Computed values

Sc₄InN₅ (C2/m, monoclinic)
functional: DFT (PBE)
lattice parameter a: 10.65 Å
cell length b: 3.225 Å
unit-cell edge length c: 7.871 Å

Bi₃Sb₃Se₄Te₅ (P1, triclinic), iodine substituting for selenium (site 3 of 4), 1 out of 8
functional: PBE+D3(BJ)
lattice parameter a: 4.277 Å
cell length b: 10.20 Å
unit-cell edge length c: 11.22 Å
average bond length at the dopant site (6 nearest neighbors): 3.309 Å
relative change in volume per atom: 2.156 %

RbCuO (I4/mmm, tetragonal)
functional: DFT (PBEsol)
lattice parameter a: 9.379 Å
unit-cell edge length c: 5.768 Å
experiment: a = 9.541, c = 5.812 Å (diffraction)

SrZn2Si2 (Imm2)
functional: DFT (PBE)
lattice parameter a: 4.268 Å
cell length b: 4.426 Å
unit-cell edge length c: 10.37 Å
crystal density: 4.656 g cm⁻³
mean distance to the closest neighbouring atom: 2.672 Å
minimum interatomic distance: 2.485 Å

GaZrP2F (Amm2)
functional: DFT (PBEsol)
lattice parameter a: 7.448 Å
cell length b: 3.833 Å
unit-cell edge length c: 6.638 Å
crystal density: 4.239 g cm⁻³
mean distance to the closest neighbouring atom: 2.336 Å
mean bond length at the Zr site for 6-fold coordination: 2.623 Å

NbSSe (P6̄m2, hexagonal)
functional: PBE+D3(BJ)
lattice parameter a: 3.361 Å
unit-cell edge length c: 12.21 Å

Sn₃Si₃Ge₁₀ (Imm2, orthorhombic), aluminum substituting for tin (next to 2 Ge and 2 Si), 1 out of 6
functional: DFT (PBE)
lattice parameter a: 8.278 Å
cell length b: 8.271 Å
unit-cell edge length c: 11.69 Å
average bond length at the dopant site (4 nearest neighbors): 2.500 Å
relative change in volume per atom: -1.538 %

TiNbCN (R3m, rhombohedral), chlorine substituting for carbon, dopant: Cl, 7.69%
functional: DFT (r2SCAN)
lattice parameter a: 3.108 Å
unit-cell edge length c: 15.30 Å
average bond length at the dopant site (6 nearest neighbors): 2.480 Å
relative change in volume per atom: 2.217 %

Ta2WCN2 (Amm2)
functional: DFT (PBE)
lattice parameter a: 2.903 Å
cell length b: 9.187 Å
unit-cell edge length c: 5.189 Å
crystal density: 14.06 g cm⁻³
mean distance to the closest neighbouring atom: 2.072 Å
mean bond length at the W site for 3-fold coordination: 2.017 Å

tin monocarbide (SnC) (P3m1, trigonal), nitrogen substituting for carbon (site 1 of 5), dopant: N, 20%
functional: DFT (PBE)
lattice parameter a: 3.617 Å
unit-cell edge length c: 14.70 Å
average bond length at the dopant site (4 nearest neighbors): 2.214 Å
relative change in volume per atom: 1.344 %

MgCdSe₂ (P3m1, trigonal), antimony substituting for cadmium, 1 out of 9
functional: DFT (PBE)
lattice parameter a: 4.339 Å
unit-cell edge length c: 7.079 Å
average bond length at the dopant site (4 nearest neighbors): 2.899 Å
relative change in volume per atom: 1.785 %

Sc3In2AlN6 (C2/m)
functional: DFT (PBE)
lattice parameter a: 13.85 Å
cell length b: 3.221 Å
unit-cell edge length c: 6.375 Å
crystal density: 5.678 g cm⁻³
mean distance to the closest neighbouring atom: 2.189 Å
lattice parameter β (conventional cell): 102.0 deg